Simulation summary

We ran AM05 on orthorhombic LaO3Sc (+3% uniaxial strain along [100]) and found that its calculated smallest direct gap is 3.942 eV. Experiment gives unstrained LaO3Sc (Pnma) a band gap of 6.0 eV (onset of optical conductivity). When O8Ti3Zr (#1) is calculated with r2SCAN meta-GGA, the calculated smallest direct gap is 3.112 eV. We ran r2SCAN0 on CaTiO3 (R3m) and found that its calculated smallest direct gap is 5.677 eV. Measurements on CaTiO3 (orthorhombic perovskite, Pnma) find a smallest direct gap of 3.5 eV (Gamma-Gamma, approximate). We ran DFT-LDA on a 2D sheet of SeTeW and found that its calculated smallest direct gap is 1.419 eV. We ran HSE06@PBE on AgO (P21/c) (+0.8% biaxial strain in the (001) plane) (remark: doubtful: the step to a band edge, which was taken from another method's bands, may not hold here) and found that its calculated smallest direct gap is 0.665 eV. We ran HSE06@PBE on AsGa6P5 (#21) and found that its calculated smallest direct gap is 2.173 eV. We ran HSE06@PBE on AlAs5Ga7P3 (#8) (+3% uniaxial strain along [001]) and found that its calculated smallest direct gap is 1.286 eV. We ran WC on O2Si (#180) (+1% uniaxial strain along [0001], other dimensions held) and found that its calculated smallest direct gap is 5.814 eV. In experiments on unstrained O2Si (P42/mnm), the optical gap is 8.75 eV (single crystal, 290 K, optical absorption threshold). We ran PBEsol+U on Sr2TiPbO6 (I4/m) and found that its calculated smallest direct gap is 1.421 eV. When hexagonal BN (-2.4% uniaxial strain along [11-20]) is calculated with SCAN, the calculated smallest direct gap is 4.095 eV. Measurements on BN (hexagonal (h-BN), P63/mmc) find a smallest direct gap of 6.4 eV (film, 300 K, photocurrent spectroscopy). When a 2D sheet of Bi2O4Sr (+1.5% biaxial strain in its plane) is calculated with HSE06@PBE, the calculated smallest direct gap is 4.242 eV. When P4Si2Sr3 (#15) is calculated with PBE0@PBE, the calculated smallest direct gap is 2.521 eV.